First-principles data

trigonal HfS₄Ti (P3̄m1), +2% isotropic strain within the (0001) plane
functional: MACE-MPA-0+D3(BJ) (machine-learned potential)
remark: without LO-TO splitting
top zone-centre optical mode: 336 cm⁻¹

rhombohedral CdO₅Zn₄ (R3m)
functional: SevenNet-0 (machine-learned potential)
remark: without LO-TO splitting
top zone-centre optical mode: 547 cm⁻¹

cubic HgPt₃ (Pm3̄m), -0.8% isotropic strain within the (111) plane
functional: DFT (PBEsol)
remark: without LO-TO splitting
top zone-centre optical mode: 180 cm⁻¹

GeSe, sheet, +1.5% biaxial strain in its plane
functional: RPBE
remark: doubtful: it relaxed to a cell whose proportions differ from the given one's by over 8%; without LO-TO splitting
top zone-centre optical mode: 236 cm⁻¹

Au2BrCl (I41md)
functional: r2SCAN+D3(BJ)-ATM
remark: without LO-TO splitting
top zone-centre optical mode: 303 cm⁻¹

rhombohedral Al₂GaInS₆ (R3)
functional: MACE-MPA-0 (machine-learned potential)
remark: without LO-TO splitting
top zone-centre optical mode: 340 cm⁻¹

tetragonal Ga₂InN₃ (I4̄m2), +2% uniaxial strain parallel to [001]
functional: PBE+D3(BJ)
remark: without LO-TO splitting
top zone-centre optical mode: 641 cm⁻¹

tetragonal CdHgS₂ (P4̄m2), using the CdHgSe₂ cell parameters
functional: DFT (PBEsol)
remark: without LO-TO splitting
top zone-centre optical mode: 230 cm⁻¹

orthorhombic GeSiTaTi (Pmmm)
functional: PET-OMAD-S (machine-learned potential)
remark: without LO-TO splitting
top zone-centre optical mode: 376 cm⁻¹

V6AuSi (Pm-3)
functional: MACE-MPA-0 (machine-learned potential)
remark: without LO-TO splitting
top zone-centre optical mode: 296 cm⁻¹

rhombohedral BGaP₂ (R3m), -3% isotropic strain within the (0001) plane
functional: DFT (r2SCAN)
remark: without LO-TO splitting
top zone-centre optical mode: 736 cm⁻¹

hexagonal AgCo₂Cu (P6̄m2)
functional: EAM (force field)
remark: without LO-TO splitting
top zone-centre optical mode: 270 cm⁻¹

rhombohedral HgSSeZn (R3m)
functional: DFT (PBEsol)
remark: without LO-TO splitting
top zone-centre optical mode: 295 cm⁻¹

marcasite-type RuSb2 (Pnnm), +2% biaxial strain in the (001) plane, other dimensions held
functional: DFT (r2SCAN)
remark: without LO-TO splitting
top zone-centre optical mode: 221 cm⁻¹

orthorhombic GeSi (Pmma), -1.6% uniaxial strain parallel to [001]
functional: DFT (PBEsol)
remark: without LO-TO splitting
top zone-centre optical mode: 484 cm⁻¹
lab value: Si0.5Ge0.5 (diamond-type random alloy, Fd-3m): highest zone-centre phonon 490 cm⁻¹ (film, 300 K, Raman scattering)

wurtzite AlP
functional: DFT (PBEsol)
remark: without LO-TO splitting
top zone-centre optical mode: 433 cm⁻¹

tetragonal B₂CoFe (I4̄m2)
functional: MACE-MPA-0 (machine-learned potential)
remark: without LO-TO splitting
top zone-centre optical mode: 739 cm⁻¹

rhombohedral AlN₂Sc (R3m), using the GaAlN₂ cell parameters
functional: PET-OMat-S (machine-learned potential)
remark: without LO-TO splitting
top zone-centre optical mode: 799 cm⁻¹

orthorhombic Ca₃F₈Pb (Cmmm)
functional: PET-MAD-S 1.6 (machine-learned potential)
remark: without LO-TO splitting
top zone-centre optical mode: 370 cm⁻¹

4H-Ge, -1.5% isotropic strain within the (101̄0) plane
functional: DFT (r2SCAN)
remark: without LO-TO splitting
top zone-centre optical mode: 308 cm⁻¹
lab value: Ge (Fd-3m): highest zone-centre phonon 300 cm⁻¹ (at room temperature, by Raman spectroscopy, on intrinsic Ge)

cubic BAs (F-43m), +3.38% shear strain between [001] and [110]
functional: DFT (PBEsol)
remark: without LO-TO splitting
top zone-centre optical mode: 707 cm⁻¹
lab value: unstrained BAs (zinc blende, F-43m): highest zone-centre phonon 698 cm⁻¹ (single crystal, 294 K, Raman spectroscopy)

monoclinic CSi₃ (Pm)
functional: SevenNet-l3i5 (machine-learned potential)
remark: without LO-TO splitting
top zone-centre optical mode: 977 cm⁻¹

tetragonal CNNbZr (P4/mmm)
functional: DFT (r2SCAN)
remark: without LO-TO splitting
top zone-centre optical mode: 575 cm⁻¹

monoclinic AlInN₄Sc₂ (P2/m)
functional: SevenNet-l3i5 (machine-learned potential)
remark: without LO-TO splitting
top zone-centre optical mode: 676 cm⁻¹

monoclinic B₈MnMo (P2/m)
functional: PET-OMat-S (machine-learned potential)
remark: without LO-TO splitting
top zone-centre optical mode: 943 cm⁻¹

trigonal GdMn₂Sb₂ (P3̄m1)
functional: MACE-MPA-0 (machine-learned potential)
remark: without LO-TO splitting
top zone-centre optical mode: 171 cm⁻¹

tetragonal BaSc₄Si₃ (P4/mmm)
functional: SevenNet-l3i5 (machine-learned potential)
remark: without LO-TO splitting
top zone-centre optical mode: 268 cm⁻¹

cubic Co₃Mn (Pm3̄m)
functional: PET-OMat-S (machine-learned potential)
remark: without LO-TO splitting
top zone-centre optical mode: 266 cm⁻¹

C (Fmmm), +2% uniaxial strain along [100]
functional: rev-vdW-DF2
remark: without LO-TO splitting
top zone-centre optical mode: 1532 cm⁻¹
lab value: C (Fmmm): highest zone-centre phonon 1584 cm⁻¹ (nanostructure, Raman)

alpha-cristobalite O₂Si, at 3 GPa
functional: DFT (PBEsol)
remark: without LO-TO splitting
top zone-centre optical mode: 1145 cm⁻¹
lab value: O2Si (P41212) at ambient pressure: highest zone-centre phonon 1196 cm⁻¹ (powder, infrared spectroscopy)

rhombohedral CoIn₂Li₄Zn (R3m)
functional: MACE-MPA-0 (machine-learned potential)
remark: without LO-TO splitting
top zone-centre optical mode: 370 cm⁻¹

Pb2HfZrO6 (P4/mmm)
functional: SevenNet-l3i5 (machine-learned potential)
remark: without LO-TO splitting
top zone-centre optical mode: 721 cm⁻¹